Simulation summary

LiMgBN2 (I-4m2), neutral Mg interstitial, 45-atom cell / TASK / calculated widest gap near the Fermi level 2.911 eV / calculated gap between filled and empty levels 1.567 eV
CuIn₅S₄Se₄ (No. 111), neutral In vacancy defect (next to 4 Se), 28 atoms per supercell / hybrid DFT (HSE06) (remark: doubtful) / calculated widest gap near the Fermi level 0.589 eV; vs observed: CuIn5S4Se4 (phase not stated): band gap 1.3 eV (film, spray pyrolysis)
chalcopyrite silver aluminum sulfide (No. 122), Na replacing Al, Na doping level: 25% / TASK / calculated widest gap near the Fermi level 3.326 eV / calculated gap between filled and empty levels 0.000 eV; vs observed: undoped AgAlS2 (I-42d): band gap 3.13 eV (single crystal, room-temperature gap)
Ca₂HgI₄ (No. 166) / r2SCAN+rVV10 / calculated widest gap near the Fermi level 3.475 eV / calculated gap between filled and empty levels 3.475 eV
K₃LiIrO₄ (No. 15), neutral K vacancy defect (4-fold site), 36 atoms per supercell / hybrid DFT (HSE06) / calculated widest gap near the Fermi level 1.414 eV / calculated gap between filled and empty levels 0.060 eV / net spin moment of the cell 11 μB / largest spin moment on one atom 1.430 μB
Zn₆S₂Se₃Te (No. 115), neutral Zn vacancy defect (site 2 of 3), 24 atoms per supercell / hybrid DFT (HSE06) (remark: doubtful: the cell, or its vacuum, may be too small for this result) / calculated widest gap near the Fermi level 1.379 eV / calculated gap between filled and empty levels 1.379 eV
In₄AlP₂As₃ (No. 1), Hg replacing In (site 2 of 4), 1 of 12 replaced / HLE16 / calculated widest gap near the Fermi level 0.782 eV / calculated gap between filled and empty levels 0.000 eV
Ga6Al2As7Sb (Pmm2), neutral Ga vacancy (site 3 of 3), 32-atom cell / mBEEF / calculated widest gap near the Fermi level 0.674 eV / calculated gap between filled and empty levels 0.000 eV